DFT results

Calculations on PbCl4 in I-42m with HSE06+D3 yield a calculated direct gap Eg,dir of 3.506 eV. With DFT (LDA), we obtain for LiCaAs in #187 a calculated direct gap Eg,dir of 1.067 eV. When SnSe2 (CdI2 type (C6), P-3m1) is measured, the smallest direct gap is 1.62 eV (direct transition, optical absorption). Calculations on stannic selenide (SnSe2) in #205 with HISS (remark: doubtful) yield a calculated direct gap Eg,dir of 0.806 eV. Calculations on CsYIn2Br6 in #146 (using the CsLaIn2Br6 cell parameters) with TASK yield a calculated direct gap Eg,dir of 4.812 eV. Calculations on ordered GeS0.5Se1.5 in #8 (-3.6% biaxial (001) strain at constant perpendicular cell length) with HSE06+D3(BJ) yield a calculated direct gap Eg,dir of 2.008 eV, an E_strain of 16.72 meV per atom and a mean in-plane stress σ∥ (positive = tensile) of -3.002 GPa. Calculations on In3BP4 in #160 with DFT (r2SCAN) (remark: doubtful: the gap is so narrow that the bands may be crossed or inverted) yield a calculated direct gap Eg,dir of 0.053 eV. Calculations on Sr2AlO3H in #107 with r²SCAN+D3(BJ) yield a calculated direct gap Eg,dir of 4.916 eV. Calculations on Ba5Te3SSe in Cm (+5.4% shear strain between [001] and [010]) with GLLB-SC yield a calculated direct gap Eg,dir of 3.522 eV. Calculations on ordered BaS0.5Se0.5 in #166 (using the Pb2SSe cell parameters) with DFT (LDA) yield a calculated direct gap Eg,dir of 1.075 eV. With MGGAC, we obtain for barium metagermanate (BaGeO3) in #148 a calculated direct gap Eg,dir of 4.760 eV. With hybrid DFT (HSE06), we obtain for InGaAlP3 in #9 a calculated direct gap Eg,dir of 2.605 eV. Experimentally, ZnTe (P63mc) has a band gap of 2.3 eV (nanostructure, micro-photoluminescence of single nanowires at room temperature). Calculations on wurtzite ZnTe in P63mc with DD-r²SCANH yield a calculated direct gap Eg,dir of 2.583 eV.